{"compound": "cubic BAs", "space_group": "F-43m", "system": "Au substituting for B, 1 in 27", "method": "DD-r2SCANH", "remark": "doubtful: the moment doesn't fit the electron count, so bands are partly filled on this k-mesh", "computed largest gap near EF [eV]": 0.516, "computed energy of the lowest unoccupied state relative to the highest occupied state [eV]": 0.000, "total spin magnetic moment of the cell [Bohr magnetons]": 0.750, "maximum local spin moment [Bohr magnetons]": 0.122, "lab value": "undoped BAs (cubic (zinc blende), F-43m): band gap 1.82 eV (single crystal, 300 K, UV-visible absorption)"}